We ran DFT-r2SCAN on cubic Al3Rh4Li (space group #229) and found that its G is 112 GPa and its E is 281 GPa.

We ran r2SCAN+rVV10 on monoclinic ZrK2Te3 (space group #14) and found that its G is 7 GPa and its E is 18 GPa.

We ran DFT-r2SCAN on the (103) surface of Ce2SnO2 (space group I4/mmm) and found that its surface energy σ is 0.75 J/m^2.

When tetradymite (Bi2Te2S) (space group #166) is calculated with vdW-DF-cx, the vacuum level difference across the freestanding monolayer is 0.00 eV.

We ran HSE06+D3 on monoclinic In2Te5 (space group #9) and found that its mean atomic volume is 32.7 A^3/atom. Measurements on In2Te5 (C2/c) find a volume of 35.19 Å³/atom (diffraction).

We ran DFT-r2SCAN on monoclinic Zr4C3 (space group #12) and found that its E_form is -0.82 eV/atom.

When AlN (space group F-43m) is calculated with QSGW, the calculated electronic band gap is 6.40 eV. Experiment gives it a band gap of 5.34 eV (zinc blende, indirect).

We ran DFT-r2SCAN on rhombohedral Mn6SbO12 (space group #148) and found that its largest atom-resolved magnetic moment is 3.27 μ_B, its J_s is 0.00 T, its magnitude of the spin polarization at the Fermi level is 0.00 % and its energy of the lowest non-ferromagnetic order relative to the ferromagnetic state is -10 meV per magnetic atom.

We ran the study of adsorption in HSE06+D4 (starting from r2SCAN+rVV10's structures) on monoclinic GdLi3Br6(10-1) surface (space group #5) and found that its E_ads of CO (HSE06+D4) is -0.438 eV.

When tetragonal PdNi2Zr2 (space group #127) is calculated with DFT-r2SCAN, the mass density is 8.49 g/cm^3, the formation energy ΔE_cp relative to the most competing phases is -4 meV/atom, the cohesive energy (E_coh) is 5.52 eV/atom and the Fermi-level density of states is 0.63 per eV per atom.

When BaGa2O4 (space group P6322) is calculated with r2SCAN+rVV10, the E_form is -2.46 eV/atom.

We ran DFT-r2SCAN on hexagonal Al3YC3 (space group #194) and found that its mean atomic volume is 12.5 A^3/atom.